First-principles data

[HISS] WRuGe2 (space group Fm-3m): electronic density of states near the Fermi level (within about 0.4 eV) = 0.938 states/eV per atom
[AM05] ordered TiTa₀.₅Nb₀.₅Co₂Al₂ (space group Cm): electronic density of states near the Fermi level (within about 0.4 eV) = 0.689 states/eV per atom
[PBEsol] Ni2 Pt1 Ru1 (space group P4/mmm): electronic density of states near the Fermi level (within about 0.4 eV) = 1.293 states/eV per atom
[LDA] W3ReSe4Te4 (space group Imm2), As substituting for Se (next to 3 W), 25% As: electronic density of states near the Fermi level (within about 0.4 eV) = 0.429 states/eV per atom
[r2SCAN-L] Mo1 Rh2 Zr3 (space group P4/mmm), Ti(Zr) (14-fold site), 1 out of 12: electronic density of states near the Fermi level (within about 0.4 eV) = 0.700 states/eV per atom
[r2SCAN] Al2 Co2 Cu1 (space group R-3m): electronic density of states near the Fermi level (within about 0.4 eV) = 0.583 states/eV per atom, electron spin polarization in an energy window around EF = -39.68 %, largest on-site spin moment = 1.607 μB
[OFR2] spinel NiRh₂S₄: electronic density of states near the Fermi level (within about 0.4 eV) = 0.630 states/eV per atom
[r2SCAN+SOC] Al1 Ba1 Mg1 Pd1 (space group R3m), Ga(Al), 1 out of 8: electronic density of states near the Fermi level (within about 0.4 eV) = 0.673 states/eV per atom
[r2SCAN+SOC] Mg1 Sc3 Se8 Y3 (space group R-3m): electronic density of states near the Fermi level (within about 0.4 eV) = 0.302 states/eV per atom
[r2SCAN] C6 Hf5 Ti1 (space group P4/mmm), Y(Hf) (site 3 of 3), 1 out of 20: electronic density of states near the Fermi level (within about 0.4 eV) = 0.141 states/eV per atom
[rVV10] Ta2W2S7Te (space group P3m1): electronic density of states near the Fermi level (within about 0.4 eV) = 0.377 states/eV per atom
[PBEsol] Ga3 In3 La1 Y2 (space group Amm2): electronic density of states near the Fermi level (within about 0.4 eV) = 0.572 states/eV per atom, ΔE_mix vs. P-62m InYGa and P-62m InLaGa = 4.429 meV/atom
[BEEF-vdW] In1 S6 Ti3 (space group R-3) (remark: doubtful): electronic density of states near the Fermi level (within about 0.4 eV) = 0.428 states/eV per atom
[PBEsol+SOC] Cu1 Mn1 O2 (space group I4₁22): electronic density of states near the Fermi level (within about 0.4 eV) = 0.504 states/eV per atom, largest on-site spin moment = 3.312 μB, largest single-atom μ_orb (magnitude) = 0.014 μB; vs lab value: Cu1 Mn1 O2 (triclinic low-temperature crednerite (C-1 setting), P-1): ordered moment 3.03 μB (for Mn, 4 K, neutron powder diffraction)
[HSE06] Cu9 Ge1 Zn2 (space group P4/mmm): electronic density of states near the Fermi level (within about 0.4 eV) = 0.219 states/eV per atom
[TASK] Co1 Ru5 (space group P-3m1), Ag(Ru) (site 5 of 5), Ag doping level: 10%: electronic density of states near the Fermi level (within about 0.4 eV) = 0.828 states/eV per atom, electron spin polarization in an energy window around EF = -7.44 %, total spin moment ms of the cell = 3.51 μB, largest on-site spin moment = 1.872 μB
[HSEsol] Nb2 Rh3 Ta1 (space group P4/mmm), Hf(Ta), 1 out of 4: electronic density of states near the Fermi level (within about 0.4 eV) = 0.638 states/eV per atom
[PBEsol] Si1 Ti2 (space group I4/mcm): electronic density of states near the Fermi level (within about 0.4 eV) = 0.639 states/eV per atom
[PBEsol] Ag4 Rh1 Sc5 (space group P4/mmm), Ti(Sc) (next to 8 Ag), 1 out of 20: electronic density of states near the Fermi level (within about 0.4 eV) = 0.911 states/eV per atom, electron spin polarization in an energy window around EF = 3.31 %, total spin moment ms of the cell = 1.409 μB, largest on-site spin moment = 0.875 μB
[r2SCAN] Al2 C3 Mo2 Ti3 (space group R3m), neutral V(Al) (next to 6 Al and 6 Ti), 40-atom host supercell: electronic density of states near the Fermi level (within about 0.4 eV) = 0.519 states/eV per atom
[r2SCAN+SOC] Hf2MoPd (space group P4/mmm), Pb substituting for Mo, 1 in 8: electronic density of states near the Fermi level (within about 0.4 eV) = 0.655 states/eV per atom
[v2-sregTM] Al1 Pt2 Sr1 Ti1 (space group I-4m2): electronic density of states near the Fermi level (within about 0.4 eV) = 0.906 states/eV per atom
[PBEsol] As4Se3O4 (space group Amm2): electronic density of states near the Fermi level (within about 0.4 eV) = 0.102 states/eV per atom
[r2SCAN+SOC] La5 Sb1 Si2 (space group Fmmm) (remark: doubtful: the cells may differ in a second way, such as a distortion that only some of them made, so their differences needn't come from the stated change): electronic density of states near the Fermi level (within about 0.4 eV) = 1.118 states/eV per atom
[mTASK] Cu1 Mg1 O2 (space group Cmme), neutral V(Cu), 32-atom host supercell: electronic density of states near the Fermi level (within about 0.4 eV) = 0.296 states/eV per atom
[SOGGA] Cu1 Zn15 (space group P-6m2), neutral V(Zn) (site 3 of 5), 48-atom host supercell: electronic density of states near the Fermi level (within about 0.4 eV) = 0.199 states/eV per atom
[PBEsol] Co6 Hf1 Si6 (space group P6/mmm): electronic density of states near the Fermi level (within about 0.4 eV) = 0.612 states/eV per atom, Hill shear modulus = 140.5 GPa, Young's modulus (Voigt–Reuss–Hill average) = 348.3 GPa, elastic stiffness coefficient c11 = 392.4 GPa, elastic stiffness coefficient c12 = 109.9 GPa, elastic stiffness coefficient c13 = 124.8 GPa
[r2SCAN] C1 O2 Ti6 (space group Pnnm): electronic density of states near the Fermi level (within about 0.4 eV) = 0.680 states/eV per atom
[WC] Al3 C1 (space group R-3m): electronic density of states near the Fermi level (within about 0.4 eV) = 0.244 states/eV per atom
[r2SCAN+SOC] Al2 Au1 Nb1 (space group P4/mmm), neutral V(Al), 32-atom host supercell: electronic density of states near the Fermi level (within about 0.4 eV) = 0.395 states/eV per atom
[HSEsol] La6 O12 Sn1 (space group R-3), neutral Laᵢ, 38-atom host supercell: electronic density of states near the Fermi level (within about 0.4 eV) = 0.635 states/eV per atom
[PBEsol] Ga8 Mg3 Sr3 (space group C2/m), neutral Mg(Sr) (site 1 of 2), 28-atom host supercell: electronic density of states near the Fermi level (within about 0.4 eV) = 0.328 states/eV per atom